Simulation summary

Formula  Space group  System  Functional  Remark  Result  expt.
CuPt-ordered GaAlAs2  -  -  optB88-vdW  -  calculated direct band gap 0.738 eV  -
t-barium tetrafluorostannate  -  -  r2SCAN+D3(BJ)  -  ΔEf -3.38 eV atom⁻¹  -
InGaZnO4  R3m  neutral Zn-on-Ga antisite, 28-atom cell  PBEsol  doubtful: the moment doesn't fit the electron count, so bands are partly filled on this k-mesh  net magnetic moment of the simulation cell (spin only) 0.783 μB; largest local spin magnetic moment μ_spin 0.137 μB  -
TaMoN2  P-3m1  Sn substituting for Mo (site 1 of 2), 1 in 8  vdW-DF-cx  -  average DOS within approximately ±0.4 eV of the Fermi level 0.408 states/eV per atom  -
Ta2VN3  P-62m, No. 189  -  PBEsol  -  lowest q = 0 optical phonon frequency ν_opt (minus sign if imaginary) 194.6 1/cm  -
GaAl2Sb3  P3m1, No. 156  neutral Ga antisite on the Al site (site 2 of 2), 24 atoms per supercell, pure elements as reference  r2SCAN  -  formation energy 0.07 eV  -
niobium  -  slab cut parallel to the (110) plane, thickness ≈ 9 Å, Ti substituted for the outermost Nb  PBE  -  mean nearest-neighbour distance 2.728 Å; thickness t measured between outermost atomic centres 6.712 Å; dNN between a substituted site and the rest of the film 2.728 Å  -
HfZrSe4  P21/m, No. 11  2D form, 2-layer  optB88-vdW  doubtful  average electron effective mass 0.36 m_e  -
rutile tin dioxide  -  (001) slab, film 6.5 angstroms in thickness  PBE  -  ionization potential 6.89 eV  SnO2 (P42/mnm): ionisation energy = 8.6 eV
nickel monosilicide  Pmmn, No. 59  -  rSCAN  doubtful: it includes the strain energy of another functional's geometry  ΔEf -0.39 eV atom⁻¹  NiSi (Pnma): formation enthalpy = -86.3 kJ/mol
Au3Cu  P4/mmm, No. 123  -  rev-vdW-DF2  -  average DOS within approximately ±0.2 eV of the Fermi level 0.265 states/eV per atom; ⟨vF⟩ 10.14 10⁵ m/s  -
Co2NiCl5Br  Cm, No. 8  -  rev-vdW-DF2  -  ΔEf -0.67 eV atom⁻¹  -
rock salt potassium hydride  -  (001) slab, film 11.2 angstroms in thickness  HSE06  doubtful: the cell, or its vacuum, may be too small for this result  calculated electronic band gap 3.79 eV  -
WSeS  C2/m  sheet, 2 layers  r2SCAN+D3(BJ)  -  calculated electronic band gap 1.51 eV  WSeS (P3m1): optical gap = 1.84 eV (film, 1 layer, photoluminescence band centre)
HfZrN2  C2/m, No. 12  -  PBEsol  -  average DOS within approximately ±0.4 eV of the Fermi level 0.311 states/eV per atom  -
ZrSSe  P63mc, No. 186  neutral interstitial Zr, supercell size: 24 atoms  PBE+D3(BJ)  -  largest displacement of a host atom 0.153 Å  -